Calculated properties

## BiAlAsSb (space group R3m)
PBE results
cell volume per atom: 26.8 Å^3/atom

## MoOS3W (space group Imm2, No. 44)
TPSS results
remark: doubtful: the cells may differ in a second way, such as a distortion that only some of them made, so their differences needn't come from the stated change
N(E) within ~0.4 eV of EF: 0.530 states/eV per atom

## Sb2WS6 (space group Aea2)
PET-OMAD-S (machine-learned potential) results
lowest zone-center optical phonon frequency (negative if imaginary): -63.26 cm-1

## bcc wolfram
PBE results
cell volume per atom: 16.1 Å^3/atom
experimental value: volume = 15.85 Å³/atom (298 K, diffraction)